Lattice constant a, by material and method

NaRhF6 (R-3): calculated: DFT (r2SCAN) 5.143 Å | measured: 5.24 Å (powder XRD)
Ba2HfS4 (I4/mmm): calculated: DFT (PBE) 4.964 Å; DFT (PBEsol) 4.891 Å; DFT (r2SCAN) 4.947 Å | measured: 4.834 Å (powder X-ray diffraction)
rock-salt SnSe (Fm-3m): calculated: DFT-LDA 5.888 Å; DFT (PBE) 6.053 Å; DFT (PBEsol) 5.945 Å | measured: 6.02 Å (halite, 298 K)
Ba3CrN3 (P63/m): calculated: DFT (r2SCAN) 8.339 Å | measured: 8.201 Å (single crystal, single-crystal X-ray diffraction)
U2Mo (I4/mmm): calculated: DFT (r2SCAN) 3.408 Å | measured: 3.427 Å (diffraction); 3.43 Å (MoSi2 type)
EuFe2P2 (I4/mmm): calculated: DFT (PBEsol) 3.784 Å | measured: 3.818 Å (tetragonal ThCr2Si2 type, powder, diffraction); 3.816 Å (300 K, powder X-ray diffraction); 3.815 Å (tetragonal ThCr2Si2 type, 300 K, powder XRD)
rhombohedral AgTaO3 (R3c): calculated: DFT (PBEsol) 5.478 Å; hybrid DFT (HSE06) 5.532 Å; DFT (PBE) 5.567 Å | measured: 5.528 Å (trigonal); 5.528 Å (diffraction)
RbEuO2 (R-3m): calculated: DFT (PBEsol) 3.544 Å | measured: 3.572 Å (diffraction)